Al2PtCu [Cmmm, No. 65] (lattice fixed to that of IrPtAl2) was studied in PBEsol, where its DOS within ~0.2 eV of E_F equals 0.274 states/eV per atom, its average Fermi velocity equals 8.135 10⁵ m/s, its ħω_p (directional average) equals 6.653 eV and its orientationally averaged ρλ figure of merit equals 10.85 10⁻¹⁶ Ω m².
Within SG4, ordered Hf1.5Zr0.5CN [P-6m2, No. 187] is found to have a DOS within ~0.2 eV of E_F of 0.234 states/eV per atom.
Within LDA, Mo3Nb [Immm, No. 71] is found to have a DOS within ~0.2 eV of E_F of 0.509 states/eV per atom and an average Fermi velocity of 7.205 10⁵ m/s.
Within r2SCAN+rVV10, HgPdHf4 [P4/mmm, No. 123] is found to have a DOS within ~0.2 eV of E_F of 0.600 states/eV per atom.
Within r2SCAN+SOC, Ca2AsSb2 [Immm, No. 71] is found to have a DOS within ~0.2 eV of E_F of 0.258 states/eV per atom.
Within r2SCAN, SnCd4Se5 [I4/mmm, No. 139] (lattice fixed to that of Cd4SnS5) is found to have a DOS within ~0.2 eV of E_F of 0.137 states/eV per atom.
CrTi2N [R-3m, No. 166] (lattice fixed to that of Zr2CrN) was studied in PBEsol, where its DOS within ~0.2 eV of E_F equals 1.307 states/eV per atom, its average Fermi velocity equals 1.815 10⁵ m/s, its spin polarisation near the Fermi level equals -9.99 % and its maximum local spin moment equals 3.109 μ_B.
Within r2SCAN+rVV10, IrCoTi2La [Cmcm, No. 63] is found to have a DOS within ~0.2 eV of E_F of 0.895 states/eV per atom.
Within rVV10, PtTiSSe3 [Pm, No. 6] is found to have a DOS within ~0.2 eV of E_F of 0.103 states/eV per atom.
Within SCAN, ScPdGa [Cmcm] is found to have a DOS within ~0.2 eV of E_F of 0.374 states/eV per atom.
Au4Mn [I4/m, No. 87] was studied in r2SCAN+rVV10, where its DOS within ~0.2 eV of E_F equals 0.284 states/eV per atom, its spin polarisation near the Fermi level equals -5.36 % and its maximum local spin moment equals 4.330 μ_B. When Au4Mn (I4/m) is measured, the ordered moment is 4.15 μB (for Mn).
InZrHf [P4/nmm, No. 129] was studied in r2SCAN, where its DOS within ~0.2 eV of E_F equals 0.828 states/eV per atom.
TaCo2Al [Fm-3m] (-0.75% biaxial strain in the (001) plane) was studied in r2SCAN+SOC, where its DOS within ~0.2 eV of E_F equals 0.210 states/eV per atom, its maximum local spin moment equals 1.155 μ_B and its maximum absolute local orbital moment equals 0.046 μ_B. As measured, unstrained TaCo2Al (Fm-3m) has an ordered moment of 0.75 μB (for Co).
Ag2CuZr [I-4m2, No. 119] was studied in r2SCAN+SOC, where its DOS within ~0.2 eV of E_F equals 0.754 states/eV per atom and its average Fermi velocity equals 4.087 10⁵ m/s.
Ag3Au2Zn [P4/mmm] was studied in r2SCAN, where its DOS within ~0.2 eV of E_F equals 0.269 states/eV per atom, its ħω_p (directional average) equals 8.169 eV, its intraband plasma energy for polarisation parallel to the basal plane equals 8.225 eV, its c-axis unscreened plasma energy equals 8.056 eV, its orientationally averaged ρλ figure of merit equals 9.440 10⁻¹⁶ Ω m² and its (ρλ)_ab equals 9.331 10⁻¹⁶ Ω m².
Cu3Mg2Ge [R-3m, No. 166] was studied in PBEsol, where its DOS within ~0.2 eV of E_F equals 0.269 states/eV per atom, its ħω_p (directional average) equals 5.995 eV, its intraband plasma energy for polarisation parallel to the basal plane equals 5.848 eV, its c-axis unscreened plasma energy equals 6.280 eV, its orientationally averaged ρλ figure of merit equals 12.66 10⁻¹⁶ Ω m² and its (ρλ)_ab equals 13.06 10⁻¹⁶ Ω m².
Within HSE06, Ni2AgMo [Pmm2, No. 25] (lattice fixed to that of MoRuNi2) is found to have a DOS within ~0.2 eV of E_F of 0.650 states/eV per atom and an average Fermi velocity of 3.243 10⁵ m/s.
Ti2CuGe [P4/mmm] (-1% biaxial strain in the (001) plane) was studied in optB88-vdW, where its DOS within ~0.2 eV of E_F equals 1.004 states/eV per atom, its average Fermi velocity equals 2.626 10⁵ m/s, its E_strained − E_unstrained equals 1.042 meV atom⁻¹ and its mean biaxial stress (tension positive) equals -1.031 GPa.
Ta2Pb [Cmcm] was studied in LAK, where its DOS within ~0.2 eV of E_F equals 0.413 states/eV per atom.
Pd2ZrAg [P4/mmm, No. 123] was studied in r2SCAN, where its DOS within ~0.2 eV of E_F equals 0.329 states/eV per atom and its average Fermi velocity equals 6.048 10⁵ m/s.
ordered Sn0.5Ge0.5 [P-3m1, No. 164] ((0001) in-plane biaxial strain of +1.6%, no out-of-plane cell relaxation) was studied in r2SCAN, where its DOS within ~0.2 eV of E_F equals 0.175 states/eV per atom, its average Fermi velocity equals 4.200 10⁵ m/s, its E_strained − E_unstrained equals 4.740 meV atom⁻¹ and its mean biaxial stress (tension positive) equals 1.734 GPa.
ZnMgBa [P4/nmm, No. 129] (lattice fixed to that of BaMgAu) was studied in r2SCAN (remark: doubtful: the average over energy may be far from the value at the Fermi level itself, and can even change the other way), where its DOS within ~0.2 eV of E_F equals 0.706 states/eV per atom.
Within vdW-DF-C09, Ba2Al3Sn [Pmm2] is found to have a DOS within ~0.2 eV of E_F of 0.536 states/eV per atom.
NiPdZrGe [F-43m, No. 216] was studied in LDA, where its DOS within ~0.2 eV of E_F equals 0.505 states/eV per atom and its average Fermi velocity equals 4.103 10⁵ m/s.
Within r2SCAN+SOC, ordered Na2InP0.5Sb0.5 [Amm2, No. 38] is found to have a DOS within ~0.2 eV of E_F of 0.492 states/eV per atom.
Pd3B [P6322] was studied in SCAN, where its DOS within ~0.2 eV of E_F equals 0.323 states/eV per atom.
Ti2Zn2Sn [Cmmm] was studied in vdW-DF3-opt1, where its DOS within ~0.2 eV of E_F equals 0.703 states/eV per atom.
CoMoNb2 [P4/mmm, No. 123] (+2.4% [001] uniaxial strain) was studied in HSE06, where its DOS within ~0.2 eV of E_F equals 0.524 states/eV per atom, its spin polarisation near the Fermi level equals 48.52 %, its maximum local spin moment equals 1.901 μ_B, its E_strained − E_unstrained equals 7.988 meV atom⁻¹ and its uniaxial stress (+ tensile, − compressive) equals 6.370 GPa.
RhIrZrMg [F-43m, No. 216] was studied in HSE06, where its DOS within ~0.2 eV of E_F equals 0.099 states/eV per atom, its Hill shear modulus equals 84.56 GPa, its Young's modulus (Voigt–Reuss–Hill average) equals 219.7 GPa, its stiffness matrix element C11 equals 272.5 GPa, its stiffness matrix element C12 equals 136.9 GPa and its stiffness matrix element C44 equals 98.03 GPa.
GaPtLi2 [F-43m, No. 216] was studied in HSE06, where its DOS within ~0.2 eV of E_F equals 0.289 states/eV per atom and its average Fermi velocity equals 10.35 10⁵ m/s.
InPdCa2N [P4/mmm, No. 123] was studied in r2SCAN, where its DOS within ~0.2 eV of E_F equals 0.637 states/eV per atom.
hexagonal HfB2 (-1% [1-100] uniaxial strain) was studied in r2SCAN, where its DOS within ~0.2 eV of E_F equals 0.089 states/eV per atom, its E_strained − E_unstrained equals 1.845 meV atom⁻¹ and its uniaxial stress (+ tensile, − compressive) equals -6.067 GPa.